First-principles data

When barium zinc oxysulfide (Cmcm) (-3% strain along [100], no Poisson relaxation) is calculated with HSE06, the computed smallest direct gap is 3.894 eV.
We ran HSE06@PBE on Sr3CdF8 (Pm-3m) and found that its computed smallest direct gap is 6.959 eV.
When Cd$_{3}$ZnTe$_{4}$ (Cm) is calculated with HSE06@PBE, the computed smallest direct gap is 1.388 eV.
We ran LDA on HgZn$_{5}$Te$_{6}$ (Cm) (biaxially strained by -3% in the (100) plane, cell otherwise fixed) and found that its computed smallest direct gap is 0.963 eV.
We ran HSE06 on perovskite lanthanum scandate and found that its computed smallest direct gap is 5.830 eV. Experimentally, it has a band gap of 6.0 eV (onset of optical conductivity).
When BaPbLaPO$_{6}$ (F$\bar{4}$3m) ((001) in-plane biaxial strain of +3%) is calculated with PBE, the computed smallest direct gap is 2.709 eV.
We ran HSE06 on silver orthovanadate (P$\bar{1}$) ((001) in-plane biaxial strain of +1%) and found that its computed smallest direct gap is 2.455 eV.
We ran PBEsol on a two-dimensional structure of GeAsSe and found that its computed smallest direct gap is 1.735 eV.
We ran PBE0@PBE on molybdomenite (lead selenite) (uniaxial strain ∥ [100]: -0.5%) and found that its computed smallest direct gap is 4.663 eV. Experimentally, unstrained PbSeO3 (P21/m) has a band gap of 3.17 eV.
We ran HSE06 on In$_{6}$PAs$_{5}$ (P3m1) and found that its computed smallest direct gap is 0.558 eV.
We ran RPBE on K2AuSbCl6 (Fm-3m) (on the lattice of K2AgSbCl6) and found that its computed smallest direct gap is 1.588 eV.
When double perovskite MgBa$_{2}$TeO$_{6}$ is calculated with PBEsol, the computed smallest direct gap is 2.136 eV.
When lithium arsenide (Fm$\bar{3}$m) is calculated with PBEsol, the computed smallest direct gap is 2.491 eV.
We ran HSE06@PBE on rock salt barium selenide (Fm$\bar{3}$m) (at 1.5 GPa) and found that its computed smallest direct gap is 2.851 eV. When BaSe (NaCl type, Fm-3m) at ambient pressure is measured, the smallest direct gap is 3.66 eV (single crystal, 2 K, direct gap at X point).
When CdZnSSe (Pmm2) is calculated with GW (G0W0@PBE), the computed smallest direct gap is 1.628 eV. In experiments on Cd0.5Zn0.5S0.5Se0.5 (wurtzite, P63mc), the band gap is 2.43 eV (film, 300 K, optical transmission).
When a two-dimensional structure of bismuth triiodide is calculated with HSE06@PBE, the computed smallest direct gap is 3.516 eV.
We ran PBE0@PBE on WMoS$_{3}$Se (P3m1) (biaxially strained by +2% in the (0001) plane, cell otherwise fixed) and found that its computed smallest direct gap is 2.400 eV.
We ran HSE06 on CdHgSe$_{2}$ (P$\bar{4}$m2) ((001) in-plane biaxial strain of -0.5%) and found that its computed smallest direct gap is 0.559 eV.
We ran LDA on AlBNAs (P$\bar{6}$m2) and found that its computed smallest direct gap is 0.600 eV.
When trigonal Ga4TeSeS2 (#156) is calculated with HSE06@PBE, the computed smallest direct gap is 0.855 eV.
When LiNaTa2O6 (R3) is calculated with r²SCAN, the computed smallest direct gap is 3.818 eV.
When rock-salt KBr (Fm-3m) is calculated with GLLB-SC, the computed smallest direct gap is 8.483 eV. Measurements on KBr (Fm-3m) find a band gap of 7.4 eV.
When YPb2TaO6 (Amm2) (+3% uniaxial strain along [010]) is calculated with PW91, the computed smallest direct gap is 2.874 eV.
We ran r²SCAN+SOC on HfSiO4 (F-43m) (-1.2% uniaxial strain along [111]) and found that its computed smallest direct gap is 5.339 eV.
When La$_{2}$MoO$_{6}$ (R$\bar{3}$) is calculated with HSE06, the computed smallest direct gap is 3.719 eV. In experiments on La2MoO6 (I-42m), the band gap is 3.65 eV (powder, absorption edge from reflection spectrum).
We ran GW (G0W0@PBEsol) on boron arsenide (F$\bar{4}$3m) (using the BP cell parameters) and found that its computed smallest direct gap is 4.382 eV. When unstrained BAs (zinc blende, F-43m) is measured, the smallest direct gap is 4.12 eV (300 K, spectroscopic ellipsometry).
We ran HSE06@PBE on B$_{3}$NP$_{2}$ (Imm2) ((100) in-plane biaxial strain of +1%) and found that its computed smallest direct gap is 1.808 eV.
We ran HSE06@PBE on Cs$_{2}$YAgCl$_{6}$ (Fm$\bar{3}$m) ((001) in-plane biaxial strain of +2%) and found that its computed smallest direct gap is 5.845 eV.
We ran r²SCAN on ScAlN2 (P3m1) and found that its computed smallest direct gap is 3.561 eV.
We ran HSE06 on magnesium tin nitride (P3m1) (at 5 GPa) and found that its computed smallest direct gap is 0.903 eV. Experimentally, MgSnN2 (alloy, Fm-3m) at ambient pressure has a band gap of 2.3 eV.
We ran HSE06@PBE on PbZnTe$_{2}$ (P6$_{3}$mc) and found that its computed smallest direct gap is 1.425 eV.
When SnSi$_{7}$C$_{8}$ (Pm) ((001) in-plane biaxial strain of +1.5%) is calculated with HSE06@PBE, the computed smallest direct gap is 2.616 eV.